Nb2TaMoP4 [P-6m2]; PBE; formation energy: -0.9 eV per atom
CuSn3 [P63/mmc]; r2SCAN+D3(BJ); calculated band gap: 0.0 eV
cubic PbAgCoFe [F4̄3m], P = 12 GPa; r2SCAN (remark: doubtful); density of states within about 0.2 eV of the Fermi level: 0.595 states/eV per atom; spin polarisation near the Fermi level: -52.04 %
hexagonal AlGaIn₂O₆ [P6̄m2], P = 4 GPa; HSE06@PBE; calculated band gap: 3.9 eV
orthorhombic ordered Sn₁.₅Ge₀.₅C [Cmc2₁]; PBE; volume: 21 Å³ per atom
rhombohedral CoRh [R3̄m]; MACE-MPA-0 (machine-learned potential); energy relative to the P-6m2 structure: 26.26 meV/atom
Cs2AgGaCl6 [P-3m1], +0.8% uniaxial strain along [0001]; PW91; mean electron effective mass: 0.76 electron masses
BP, isolated sheet; PBE; lowest optical phonon at the zone centre (negative if imaginary): 299.3 cm⁻¹
monoclinic FeRbPO₄ [P2₁]; PBE+U; volume: 16 Å³ per atom
pyrite-type OsS2 [Pa-3]; r2SCAN; longitudinal speed of sound in a polycrystal: 6.610 km/s; transverse speed of sound in a polycrystal: 4.011 km/s; elastic Debye temperature: 535.8 K
hexagonal CdSe, P = 4 GPa; LDA; volume: 26 Å³ per atom [measured: CdSe (P63mc) at ambient pressure: volume 28.05 Å³/atom (diffraction)]
tetragonal Ag₅MgP [P4/mmm]; PBEsol; formation energy: 0.0 eV per atom